According to SevenNet-l3i5 (machine-learned potential), tetragonal LaGe2TaO8 (space group I-4m2) has a cell volume per atom of 13.0 Å3/atom. At the MACE-MPA-0 (machine-learned potential) level, dolomite-type BaB2TiO6 shows a cell volume per atom of 12.4 Å3/atom. In experiments on BaB2TiO6 (R-3), the volume is 11.92 Å³/atom (diffraction).